PbSi3Ge4 (space group #215) by DFT-PBE -> highest zone-centre vibration of the computed cell 362.9 cm⁻¹, energy of mixing from SiGe and PbGe in the F-43m structure 68.24 meV/atom
BaGa4Se7 (space group #7), S atom occupying a Se lattice site (site 7 of 7), sublattice concentration 1/14 by HSE06+D3(BJ) -> calculated widest gap near the Fermi level 2.570 eV, calculated gap between filled and empty levels 2.570 eV [lab value: undoped BaGa4Se7 (Pc): band gap 2.64 eV]
Mo3SeS5 (space group #8), atomically thin sheet, 2-layer slab by PBE+D3(BJ) (remark: doubtful) -> ionization potential 5.1 eV
TaC (space group F-43m) by SevenNet-l3i5 (machine-learned potential) -> volume 14 Å³/atom [lab value: TaC (Fm-3m): volume 11.04 Å³/atom (diffraction)]
Si2CGe (100) (space group #31), film thickness 3.4 Å by DFT-PBE -> calculated smallest direct gap 1.084 eV
CuMnAs (space group P4/nmm) by DFT-PBEsol (remark: not the ground state) -> lattice constant a 3.576 Å, lattice constant c 6.355 Å, density 7.905 g/cm³, mean distance to the nearest neighbour 2.435 Å, shortest distance between two atoms 2.395 Å [lab value: CuMnAs (P4/nmm): a = 3.82, c = 6.318 Å (film, X-ray diffraction)]
In3NAs2 (space group Imm2) by DFT-PBEsol -> calculated band gap 0.0 eV
ZrTa3C4 (010) (space group #11), film thickness 8.0 Å by DFT-PBE -> density of states within about 0.2 eV of the Fermi level 0.378 states/eV per atom
4H-SiC (10-10) (space group #186), 10.7 Å slab, dangling bonds saturated with H by RPBE -> calculated smallest direct gap 2.591 eV [lab value: bulk SiC (3C, F-43m): smallest direct gap 6.0 eV (298 K)]
AlOCl (space group #59), atomically thin sheet, 1-layer by r2SCAN+D3(BJ) -> mean distance to the nearest neighbour 2.002 Å, height between the outermost atoms 4.986 Å, lattice constant a 3.134 Å, lattice constant b 3.610 Å
β-Si3N4 by optB88-vdW (remark: doubtful: it includes the strain energy of another functional's geometry) -> formation energy -1.2 eV/atom [lab value: formation enthalpy -828 kJ/mol, or -1.226 eV/atom (powder, 298.15 K, fluorine combustion calorimetry)]
MgZnSe2 (space group #156), Br atom occupying a Se lattice site (next to 1 Mg and 3 Zn), biaxial ε∥ = -0.8% on (0001), doping level 1/18 by DFT-PBEsol -> substitution energy 1.2 eV
Zn2SeS (space group P-4m2) by DFT-PBE -> density 4.596 g/cm³, mean distance to the nearest neighbour 2.400 Å, mean distance from S to its 4 nearest neighbours 2.379 Å, mean distance from Se to its 4 nearest neighbours 2.464 Å
rutile SnO2 (001) (space group #136), film thickness 8.1 Å by DFT-HSE06 -> ionization potential 7.6 eV [lab value: SnO2 (rutile, P42/mnm): ionisation energy 8.5 eV]
rutile-type ZrO2 (001), film thickness 4.9 Å by DFT-PBEsol -> surface energy 2.2 J/m2 [lab value: ZrO2 (monoclinic, P21/c): mean surface energy 2.9 J/m² (surface enthalpy, hydrated surface, averaged over facets, calorimetry on nanoparticles)]
Ni3Cu2 (space group #139) by DFT-PBEsol -> volume 11 Å³/atom
rhombohedral Al4C3 (space group #166), neutral Al vacancy (site 2 of 2), 28-site supercell by DFT (LDA) -> mean outward shift of the defect site's first shell of neighbours 0.158 Å, largest shift of a host atom 0.296 Å
R8 Ge (space group R-3), (11-20) surface, 16.0 Å film, hydrogen-capped by DFT-PBEsol (remark: doubtful) -> work function 4.1 eV
Y2ZnSe4 (space group #227) by DFT-PBEsol -> formation energy -1.5 eV/atom
Hf4Se3S5 (space group #8), atomically thin sheet, 3-layer slab by r2SCAN+rVV10 -> ionization potential 6.2 eV
bromargyrite (AgBr), neutral Cu interstitial, 32-site supercell by DFT-PBEsol -> largest shift of a host atom 0.207 Å
orthorhombic tridymite (SiO2) (space group #20), (110) surface, film thickness 8.8 Å by DFT (LDA) -> electron affinity 4.9 eV [lab value: SiO2 (amorphous): electron affinity 0.9 eV (300 K, approximate)]
BaSr3F8 (space group #221), Cs atom occupying a Sr lattice site, sublattice concentration 1/6 by DFT-PBEsol -> lattice constant a 5.959 Å, mean distance from the doped site to its 8 nearest neighbours 2.808 Å, change in volume per atom 5.076 %
SnSTe, atomically thin sheet by DFT-PBE -> lattice constant a 3.894 Å, mean distance to the nearest neighbour 2.754 Å, height between the outermost atoms 3.320 Å, mean distance from Te to its 3 nearest neighbours 2.942 Å
AgAlO2 (010) (space group #33), film thickness 6.9 Å by DFT-r2SCAN -> mean distance to the nearest neighbour 1.854 Å, distance between the film's outermost nuclei 5.882 Å, shortest distance between two atoms 1.690 Å
BeBr2 (space group P3121), Au substituting for Be, 1 in 9 by DFT-PBE -> net spin moment of the cell 0.999 μB, largest spin moment on one atom 0.312 μB
TiMo5Co4Si6 (space group #38) by DFT-PBEsol (remark: doubtful: it includes the strain energy of another functional's geometry) -> energy of mixing from Ti3Co2Si3 and Mo3Co2Si3 in the Cmcm structure -26.55 meV/atom
In6P4SbAs (space group #21) by DFT-PBEsol -> longitudinal speed of sound in a polycrystal 4.332 km/s, transverse speed of sound in a polycrystal 2.330 km/s, elastic Debye temperature 257.4 K
CuNiTe2 (space group #164) by PET-OMat-S (machine-learned potential) -> volume 20 Å³/atom
Mg2Hg2Se3Te (space group #156) by DFT-PBE -> lattice constant a 4.430 Å, lattice constant c 14.37 Å
Fe3Ni5 (space group Amm2) by DFT-PBEsol -> density of states within about 0.4 eV of the Fermi level 1.070 states/eV per atom, spin polarisation near the Fermi level -47.55 %, largest spin moment on one atom 2.477 μB
TiTaNb4N6 (space group P3m1) by PET-MAD-S 1.6 (machine-learned potential) -> formation energy -1.4 eV/atom